First-principles data

Formula & Symmetry & System & Method & Remark & Valence band maximum below the vacuum level [eV] & lab value \\
\hline
Y$_{2}$Si$_{2}$O$_{7}$ (yttrium disilicate) & - & film, in (110) orientation,, about 11 Å thick & PBE & - & 6.31 & - \\
Pb2SSe & P3m1 & (11-20) surface, 5.0 Å film & r2SCAN & - & 4.67 & - \\
w-boron nitride & P6$_{3}$mc & (11-20) slab, 5.1 Å film & revPBE & - & 6.44 & - \\
MoSeTe & Pmn2$_{1}$ & 2D sheet, 2 layers & r2SCAN+D3(BJ) & doubtful & 5.08 & - \\
Bi$_{2}$Sb$_{4}$Se$_{2}$Te$_{7}$ & - & 2D sheet & PBE & doubtful & 5.21 & - \\
O$_{5}$TaV & P2$_{1}$/m & (010) slab, 3.7 Å film & HSEsol & - & 8.01 & - \\
M'-yttrium tantalate & - & (010) slab, 5.4 Å film & PBEsol & - & 7.70 & - \\
PtSe$_{2}$ (platinum diselenide) & - & 2D sheet & LDA & - & 6.09 & - \\
KSbS2 & C2/c & (001) surface, 5.8 Å film & PBEsol & - & 4.86 & - \\
AsBiSiZn & R3m & (11-20) slab, 4.2 Å film & vdW-DF-C09 & - & 4.87 & - \\
N$_{2}$ScY & P4/mmm & (110) slab, 7.0 Å film & vdW-DF-C09 & - & 3.01 & - \\
chalcopyrite copper indium diselenide & - & (110) slab, 4.2 Å film & LDA & - & 5.34 & CuInSe2 (I-42d): ionisation energy 5.65 eV (single crystal, (011) face, photoelectron spectroscopy) \\
Ta$_{2}$O$_{5}$ (tantalum pentoxide) & Pmmn & (010) slab, 13.1 Å film & revPBE & - & 5.31 & - \\
orthorhombic distrontium silicide & - & (010) slab, 5.2 Å film & PBE+D3(BJ) & - & 0.43 & - \\
AsGa$_{2}$N & R3m & (11-20) slab, 3.6 Å film & r2SCAN & - & 5.70 & - \\
rock-salt sodium iodide & - & (110) slab, 9.0 Å film & HSEsol & - & 6.44 & NaI (Fm-3m): ionisation energy 7.3 eV (photoemission threshold) \\
zinc-blende aluminum phosphide & - & (110) slab, 17.4 Å film & PBE & - & 5.71 & - \\
BaScO2I & Cmcm & (100) surface, 9.1 Å film & revPBE & - & 3.73 & - \\
ordered Ga$_{0.5}$Al$_{0.5}$Sb & P3m1 & (11-20) slab, 8.7 Å film & PBE+D3(BJ) & - & 4.89 & - \\
PtSe$_{4}$Sn & P2/m & 2D sheet, 2 layers & rev-vdW-DF2 & - & 5.59 & - \\
CuPt-type GaAs$_{0.5}$Sb$_{0.5}$ & - & (11-20) slab, 4.2 Å film & PBE & - & 4.93 & - \\
SnGeSb4Te8 & C2/m & sheet, 2 layers & LDA & - & 4.66 & - \\
ordered Ga$_{0.2}$Al$_{0.8}$P & R3m & (11-20) slab, 5.8 Å film & PBEsol & - & 5.59 & - \\
Al$_{2}$O$_{3}$ (alumina) & R-3 & (11-20) slab, 4.8 Å film & PBE0@PBE & - & 8.74 & - \\